Simulation summary

formula & space group & system & experiment & functional & remark & result \\
\hline
Mg$_{7}$CaO$_{2}$F$_{12}$ & Pm & - & - & LDA & doubtful: the cell isn't fully relaxed & volume per atom 10.6 Å³/atom \\
tin bismuth niobium oxide Sn$_{2}$BiNbO$_{6}$ & R3 & two-dimensional structure, 2L & - & HSE06@PBE & - & calculated band gap 2.81 eV \\
ordered AlSe$_{0.5}$S$_{0.5}$ & - & As$_\text{Se}$ in a sheet, 1 of 9 replaced & - & PBE & doubtful & IP 5.73 eV \\
TaInS2 & P-6m2 & (11-20) surface, 8.3 Å film & - & PBEsol & - & work function Φ 4.21 eV \\
magnesium zinc oxide MgZn$_{5}$O$_{6}$ & P31m & (10$\bar{1}$0) surface, slab thickness = 9.7 Å & - & PBEsol & - & γ$_{surf}$ 1.06 J/m² \\
paraguanajuatite (bismuth selenide) & - & two-dimensional structure, 1-layer-thick film & - & HSE06 & - & IP 6.37 eV \\
hafnium gallium antimonide Hf$_{2}$GaSb$_{3}$ & P$\bar{4}$m2 & Sb$_\text{Hf}$[0], 24-atom host supercell, chemical potentials taken from the elemental phases & - & PBEsol & - & defect formation enthalpy ΔH$_{f}$ 3.13 eV \\
zinc-blende ScN & F-43m & Pb substituting for Sc, 1 in 16 & undoped ScN (rock salt, Fm-3m): band gap 1.2 eV (ARPES) & r2SCAN & - & calculated max. energy gap near E$_{F}$ 1.679 eV; calculated energy gap between occupied and unoccupied states 0.381 eV \\
ordered In$_{0.6}$Al$_{0.4}$P$_{0.2}$As$_{0.8}$ & R3m & (11$\bar{2}$0) surface, slab thickness = 8.4 Å & - & PBEsol & - & IP 5.09 eV \\
Si$_{4}$CGe$_{3}$ & Cm & (010) surface, slab thickness = 3.7 Å & - & r²SCAN+D3(BJ)-ATM & - & IP 5.22 eV \\
yttrium thallium bromide YTlBr$_{4}$ & Cmmm & (010) surface, slab thickness = 10.5 Å & - & HSE06@PBE & - & electron affinity 2.91 eV \\
calcium copper phosphide CaCuP & P6$_{3}$/mmc & (11$\bar{2}$0) surface, slab thickness = 6.1 Å & - & SevenNet-l3i5 (machine-learned potential) & - & γ$_{surf}$ 1.04 J/m² \\
TiGa3O6 & R3 & - & - & PBEsol & - & calculated density 5.856 g/cc; mean distance to the closest neighbouring atom 1.943 Å; length of lattice vector a 5.055 Å; unit-cell edge length c 13.57 Å; average bond length from Ga to its 6 closest atoms 2.022 Å; average bond length from Ti to its 6 closest atoms 2.034 Å \\
platinum palladium silicide PtPdSi$_{2}$ & P2$_{1}$/m & Va$_\text{Pd}$[0], 32-atom host supercell, chemical potentials taken from the elemental phases & - & PBEsol & - & defect formation enthalpy ΔH$_{f}$ 1.85 eV \\
BaSrSn2O4 & P21 & - & - & HSE06@PBE & - & calculated band gap 2.43 eV \\
zincite (zinc oxide) & - & - & volume 11.90 Å³/atom (298 K, diffraction) & PBEsol & - & volume per atom 11.8 Å³/atom \\
strontium magnesium hydride Sr$_{2}$MgH$_{6}$ & - & film with its surfaces parallel to the (10$\bar{1}$0) planes, roughly 9 angstroms thick, using the ordered phase's crystallographic axes, outermost hydrogen atoms replaced by bromine & - & HSE06@PBE & - & calculated band gap 3.23 eV \\
aluminum phosphate & P2$_{1}$ & (001) surface, slab thickness = 4.5 Å & bulk AlPO4 (phase not stated): optical gap 8.1 eV & HSE06@PBE & - & calculated band gap 7.36 eV \\
lutetium diboride & - & film with its surfaces parallel to the (11$\bar{2}$0) planes, around 10 angstroms thick, outermost lutetium swapped out for zirconium & - & PBEsol & - & work function Φ 3.87 eV \\
ordered In$_{0.6}$Ga$_{0.2}$Al$_{0.2}$Sb & R3m & Ga$_\text{Sb}$[0] (site 4 of 5), 40-atom simulation cell & - & PBEsol & - & average outward displacement of the defect's nearest neighbors -0.166 Å; maximum atomic displacement in the host lattice 0.194 Å \\
Bi$_{3}$SbTe$_{6}$ & Pm & two-dimensional structure, 2L & - & PBEsol+D3(BJ) & doubtful & IP 5.07 eV \\
θ-alumina & - & - & - & r2SCAN & - & separation of the closest pair of atoms 1.754 Å \\
Ca2NI & R-3m & (11-20) surface, 7.5 Å film & - & RPBE & - & electron affinity 1.98 eV \\
AlGaAs2 & Cm & - & - & LDA & - & length of lattice vector a 14.78 Å; b lattice parameter 3.975 Å; unit-cell edge length c 6.876 Å; calculated density 4.580 g/cc; mean distance to the closest neighbouring atom 2.436 Å; conventional-cell β 117.7 deg \\